gallium telluride (GaTe), point defect Vac$_{\mathrm{Ga}}^{0}$ (site 3 of 3) in a sheet, 36-atom supercell
functional: DFT (PBE)
vacuum work function: 5.1 eV

HfSeTe [P3m1, trigonal]
functional: DFT-LDA
remark: doubtful: it includes the strain energy of another functional's geometry
formation enthalpy: -1.1 eV per atom

HfCr3N4 [Pm-3m], Zr substituting for Cr, 1 in 12
functional: DFT (PBEsol)
remark: not the ground state; doubtful
substitution energy E$_{sub}$: -3.0 eV

2H-TaS2 [P63/mmc], sheet, 1 layer
functional: r2SCAN meta-GGA
vacuum work function: 6.0 eV
experiment: TaS2 (P63/mmc): work function 5.6 eV

(110) NaCl-type ILi surface, slab thickness = 8.5 Å
functional: HSE06@PBE
theoretical direct band gap: 4.664 eV
experiment: bulk ILi (rock salt, Fm-3m): band gap 6.1 eV (mostly low-temperature values)

In2GaAlAs3P [Cm]
functional: HSE06@PBE
theoretical band gap: 1.2 eV

intermetallic TiAl$_{2}$ [Cmmm, orthorhombic], point defect Hf$_{\mathrm{Ti}}$, site fraction 1/12
functional: PET-MAD-S 1.6 (machine-learned potential)
substitution energy E$_{sub}$: 0.2 eV

scandium indium aluminum oxide (ScInAl$_{2}$O$_{6}$) [R3, rhombohedral], point defect F$_{\mathrm{i}}^{0}$, 40-atom supercell
functional: DFT (PBEsol)
net magnetic moment of the simulation cell (spin only): 1 μB
maximum atom-resolved spin moment: 0.108 μB

tin platinum sulfide (SnPtS$_{4}$) [P3m1, trigonal], point defect Bi$_{\mathrm{Pt}}$, site fraction 1/4
functional: rev-vdW-DF2
theoretical largest energy gap near the Fermi level: 0.293 eV
theoretical occupied-unoccupied gap: 0.000 eV

PtCdPb [P4/nmm], (100) surface, 9.5 Å film
functional: DFT (PBE)
remark: doubtful: the k-mesh, or the interpolation on it, may be too coarse
electronic DOS g(E$_{F}$): 0.469 states/eV per atom

N$_{8}$Si$_{5}$Zr [I$\bar{4}$, tetragonal], vanadium substituting for Si (site 1 of 2), site fraction 1/10
functional: WC
remark: doubtful
net magnetic moment of the simulation cell (spin only): 1 μB

(11$\bar{2}$0) BCSc surface [P6$_{3}$/mmc, hexagonal], slab thickness = 5.8 Å
functional: PET-OMat-S (machine-learned potential)
E$_{surf}$: 2.0 J m-2

BiSb$_{5}$Te$_{9}$ [Cm, monoclinic], two-dimensional (2D) nanosheet, number of layers: 2
functional: PBE+D3(BJ)
electron affinity: 4.3 eV

Sc2AlIn3N6 [P2/m]
functional: DFT (PBEsol)
remark: doubtful: the cell and its end members may not have kept one structure
mixing energy relative to ScInN$_{2}$ and AlInN$_{2}$ in the P2/m structure: 18.33 meV/atom

Ge$_{3}$SiSn$_{2}$ [P3m1, trigonal], point defect In$_{\mathrm{Sn}}$ (next to 4 Ge), site fraction 1/8
functional: DFT-LDA
remark: doubtful: it includes the strain energy of another functional's geometry
substitution energy E$_{sub}$: 0.2 eV

ordered Sn$_{0.5}$Ge$_{0.5}$S$_{0.5}$Se$_{1.5}$ [Pm, monoclinic], two-dimensional (2D) nanosheet, 1L
functional: r2SCAN+D3(BJ)
cleaving energy: 0.3 J m-2

cadmium magnesium zinc selenide (CdMg$_{3}$Zn$_{2}$Se$_{6}$) [P3m1, trigonal]
functional: r2SCAN+D4
volume per atom: 25 Å³ per atom

Co2C [Pnnm], (001) surface, 7.1 Å film
functional: DFT (PBE)
remark: doubtful: it includes the strain energy of another functional's geometry
E$_{surf}$: 2.8 J m-2

ordered In$_{0.375}$Ga$_{0.625}$Se [Cm, monoclinic], two-dimensional (2D) nanosheet, 1L
functional: PBE0@PBE
theoretical direct band gap: 3.192 eV

GaAl3As4 [R3m], (11-20) surface, 6.0 Å film
functional: DFT-LDA
mean nearest-neighbour distance: 2.425 angstrom
geometric slab thickness excluding atomic radii: 4.443 angstrom
smallest interatomic separation: 2.407 angstrom

ordered Sn$_{0.5}$Ge$_{0.25}$Si$_{0.25}$O$_{2}$ [P2/m, monoclinic]
functional: BLYP
remark: doubtful: it includes the strain energy of another functional's geometry
mixing energy relative to Ge$_{3}$SiO$_{8}$ and Sn$_{3}$SiO$_{8}$ in the P2/m structure: 23.79 meV/atom

(001) rutile-type O$_{2}$Zr surface, slab thickness = 8.1 Å
functional: DFT-LDA
VBM depth below vacuum: 5.5 eV

rhenium boride (Re$_{7}$B$_{3}$) [P6$_{3}$mc, hexagonal], point defect Vac$_{\mathrm{Re}}^{0}$ (site 3 of 3), Re-rich case, periodic cell with 40 atoms
functional: SevenNet-l3i5 (machine-learned potential)
formation enthalpy: 1.8 eV

GeSb$_{2}$Se$_{2}$Te$_{2}$ [R3m, rhombohedral], point defect Sb$_{\mathrm{i}}^{0}$, 28-atom simulation cell, with respect to the elemental phases
functional: rVV10
formation enthalpy: 2.2 eV

(100) intermetallic Ni$_{3}$Fe surface [I4/mmm, tetragonal], slab thickness = 7.0 Å
functional: DFT (PBEsol)
vacuum work function: 4.8 eV

Ag$_{3}$Ge$_{2}$NaS$_{6}$ [P1, triclinic]
functional: DFT (PBE)
electron effective mass m*: 0.17 m₀

Ag [Fm-3m], Pd substituting for Ag, 1 in 27
functional: DFT (PBE)
remark: doubtful
DOS near E$_{F}$ (about ±0.4 eV): 0.259 states/eV per atom

Ge2NCl [Pmn21], sheet, 1 layer
functional: DFT (PBE)
VBM depth below vacuum: 5.3 eV

TiHfCN [P4/mmm]
functional: PET-MAD-S 1.6 (machine-learned potential)
elastic constant C$_{44}$: 144.6 GPa
Poisson's ratio (Voigt–Reuss–Hill average): 0.233
longitudinal sound velocity v$_{l}$ (polycrystalline): 7.150 km s⁻¹
transverse sound velocity v$_{t}$ of the polycrystalline aggregate: 4.221 km s⁻¹
elastic Debye temperature θ$_{D}$: 624.0 K
experiment: TiHfCN (alloy, Fm-3m): Poisson's ratio 0.21 (sound velocity)

NbWS2Se2 [Pm], sheet, 2 layers
functional: PBE+D3(BJ)
DOS near E$_{F}$ (about ±0.2 eV): 0.428 states/eV per atom

B2NAs [C2/m], (010) surface, 4.0 Å film
functional: DFT (PBEsol)
DOS near E$_{F}$ (about ±0.2 eV): 0.197 states/eV per atom

(0001) hcp Pb surface [P6$_{3}$/mmc, hexagonal], slab thickness = 8.7 Å
functional: optB88-vdW
E$_{surf}$: 0.5 J m-2
experiment: Pb (fcc, Fm-3m): mean surface energy 0.61 J/m² (best value, extrapolated to 0 K)